First-principles data

Q: What does DFT (PBEsol) give for NaYCo4O8 (F-43m) (-3% biaxial strain in the (001) plane, other dimensions held)?
A: The theoretical band gap E_g is 0.9 eV.

Task: estimate the HSE06+D3 result for ZrSnS2Se2 (P-3m1, No. 164).
Answer: theoretical lowest direct band-gap energy E_dir 2.011 eV

Task: estimate the r2SCAN+D3(BJ) result for Zr2S2SeTe (Cm, No. 8) (at 1 GPa).
Answer: theoretical band gap E_g 0.0 eV

Task: estimate the DFT (PBEsol) result for CrZn3Se4 (P-43m, No. 215) (moments aligned ferromagnetically).
Answer: N(E) within ~0.4 eV of E_F 0.473 states/eV per atom, electron spin polarization in an energy window around E_F 99.98 % and maximum local spin moment 3.144 Bohr magnetons

Task: estimate the HSE12 result for Ca2OsBiO6 (R-3, No. 148) ((0001) in-plane biaxial strain of -1%).
Answer: maximum local spin moment 2.266 Bohr magnetons

Task: estimate the hybrid DFT (HSE06) result for AgCo4Ni3 (P3m1, No. 156) ((0001) in-plane biaxial strain of -1.5%) (remark: doubtful: the run may have ended in a false, metastable or unconverged electronic or spin state).
Answer: total magnetic moment per atom 1.3 Bohr magnetons per atom

Q: What does r2SCAN+D3(BJ)-ATM give for Zr3Se2 (I4/mmm, No. 139)?
A: The volume per atom is 22 Å³/atom.

Task: estimate the PET-MAD-S 1.6+D3(BJ) (machine-learned potential) result for Bi2OS2 (P4/nmm) (-0.75% biaxial strain in the (001) plane).
Answer: volume per atom 21 Å³/atom

Q: What does DFT (PBEsol) give for LaAgGa (P63/mmc, No. 194)?
A: The volume per atom is 23 Å³/atom.

Task: estimate the rev-vdW-DF2 result for SrBi2S4 (R-3m, No. 166) (constrained to the CaBi2S4 lattice).
Answer: elastic stiffness c33 64.19 GPa, elastic stiffness c44 35.34 GPa and Poisson's ratio (Hill) 0.271

Task: estimate the PET-MAD-S 1.6 (machine-learned potential) result for La4CuAg5 (Amm2, No. 38).
Answer: polycrystalline shear modulus in the Voigt-Reuss-Hill approximation 15.39 GPa, Young's modulus E in the Hill approximation 42.27 GPa, Poisson's ratio (Hill) 0.373, polycrystalline longitudinal sound velocity 3.181 km/s, aggregate shear-wave velocity V_S 1.430 km/s and Debye temperature from elastic wave velocities 163.0 K

Q: What does DFT (r2SCAN) give for NbCo6Ti5 (Cmmm) (at 4 GPa)?
A: The total magnetic moment per atom is 0.5 Bohr magnetons per atom.

Q: What does GFN1-xTB (tight binding) give for ZrS3 (P21/m, No. 11) (-0.75% axial strain in the [001] direction) (remark: doubtful: it relaxed to a cell whose proportions differ from the given one's by over 8%)?
A: The reciprocal of the direction-averaged inverse hole effective mass is 1.391 m0, the strain energy per atom is 0.180 meV per atom and the tension-positive uniaxial stress is -0.413 GPa.
Experimentally, unstrained ZrS3 (P21/m) has a hole mass of 0.87 m_e (along b, nano-ARPES).

Q: What does DFT (LDA) give for PbSnHgSe3 (Imm2, No. 44)?
A: The theoretical band gap E_g is 0.0 eV.

Q: What does TM give for NiZrO3 (R-3, No. 148)?
A: The total magnetic moment per atom is 0.0 Bohr magnetons per atom.

Q: What does DFT (PBEsol) give for MoIrNi (P21/m, No. 11)?
A: The volume per atom is 13 Å³/atom.

Task: estimate the hybrid DFT (HSE06) result for AgScSeS (R3m) (on the lattice of AgInSeS).
Answer: mean NN distance 2.703 Å and Sc-site bond length averaged over the 6 nearest neighbours 2.673 Å

Task: estimate the PBEsol+D3 result for BaAgPS4 (I-4, No. 82) (remark: doubtful: it relaxed to a cell whose proportions differ from the given one's by over 8%).
Answer: volume per atom 27 Å³/atom

Q: What does DFT (PBEsol) give for Mg2PtPd3 (Cmmm, No. 65) ((001) in-plane biaxial strain of +2.25%)?
A: The N(E) within ~0.2 eV of E_F is 0.430 states/eV per atom, the strain energy per atom is 4.306 meV per atom and the average in-plane normal stress (+ tensile, − compressive) is 2.024 GPa.

Q: What does DFT (LDA) give for C7Cl5N (Pc, No. 7) (remark: doubtful)?
A: The reciprocal of the direction-averaged inverse hole effective mass is 2.973 m0.

Task: estimate the hybrid DFT (HSE06) result for a 2D sheet of GaB3N2P2.
Answer: theoretical lowest direct band-gap energy E_dir 3.124 eV

Q: What does DFT (r2SCAN) give for Li2CdSiS2Se2 (Cc, No. 9) ((001) in-plane biaxial strain of -1.5%)?
A: The lattice parameter a is 11.07 Å, the b is 7.819 Å, the unit-cell edge length c is 8.018 Å, the density is 3.603 g/cm³, the mean NN distance is 2.285 Å and the shortest Li–X distance (X in the first shell) is 2.354 Å.

Q: What does DFT (LDA) give for BaGa2PbO6 (R-3) (remark: doubtful)?
A: The reciprocal of the direction-averaged inverse hole effective mass is 2.074 m0.

Q: What does hybrid DFT (HSE06) give for Ta2TiSi2C5 (P3m1, No. 156) (ordering with P3m1 symmetry, 40% of pairs unlike)?
A: The theoretical band gap E_g is 0.0 eV.